Simulation summary

LuY3B4 (Cm) (ε_biax = +1.6% in the (001) plane) was studied in MACE-MPA-0 (machine-learned potential) (remark: without LO-TO splitting), where its ω_max(Γ) equals 857 cm-1.
In2AlLaO6 (R-3) was studied in r2SCAN (remark: without LO-TO splitting), where its ω_max(Γ) equals 609 cm-1.
Within r2SCAN, Cs2Sb2STe2Se (P1) (remark: without LO-TO splitting) is found to have an ω_max(Γ) of 337 cm-1.
GaNi2Mg (P4/mmm) was studied in HSE06 (remark: without LO-TO splitting), where its ω_max(Γ) equals 281 cm-1.
Within Stillinger-Weber (force field), Cd4S2SeTe (I-42m) (remark: without LO-TO splitting) is found to have an ω_max(Γ) of 365 cm-1.
Within r2SCAN+rVV10, GeBi2Te4 (R-3m) (-1% [0001] uniaxial strain) (remark: without LO-TO splitting) is found to have an ω_max(Γ) of 152 cm-1. Experiment gives unstrained GeBi2Te4 (R-3m) a highest zone-centre phonon of 152 cm⁻¹ (single crystal, 300 K, Raman scattering).
ZnIrBa2O6 (Fm-3m) was studied in HSE06 (remark: not the ground state; without LO-TO splitting), where its ω_max(Γ) equals 770 cm-1.
Within PBEsol, Sc2PBi (P6_3/mmc) (0.5 GPa) (remark: without LO-TO splitting) is found to have an ω_max(Γ) of 341 cm-1.
Within PBEsol, NiTiNb2 (P4mm) (remark: without LO-TO splitting) is found to have an ω_max(Γ) of 256 cm-1.
IrCoLuGe2 (I-4m2) (+1.5% biaxial strain parallel to (001), zero out-of-plane strain) was studied in r2SCAN (remark: without LO-TO splitting), where its ω_max(Γ) equals 290 cm-1.
CdMgSr4P2As2 (Pm) was studied in r2SCAN (remark: without LO-TO splitting), where its ω_max(Γ) equals 323 cm-1.
VMoTe4 (P-6m2) (-3% [1-100] uniaxial strain) was studied in rVV10 (remark: without LO-TO splitting), where its ω_max(Γ) equals 283 cm-1.
VMo4ZrN6 (R3) was studied in PBEsol (remark: without LO-TO splitting), where its ω_max(Γ) equals 671 cm-1.
Within PBEsol, Zr2CSb (P63/mmc) (remark: without LO-TO splitting) is found to have an ω_max(Γ) of 554 cm-1.
Within PET-OMat-S (machine-learned potential), Sr2GaAuN (P4/mmm) (remark: without LO-TO splitting) is found to have an ω_max(Γ) of 374 cm-1.
Within r2SCAN, C15 Co2Ti (Fd-3m) (ε_biax = +3% in the (110) plane) (remark: without LO-TO splitting) is found to have an ω_max(Γ) of 362 cm-1.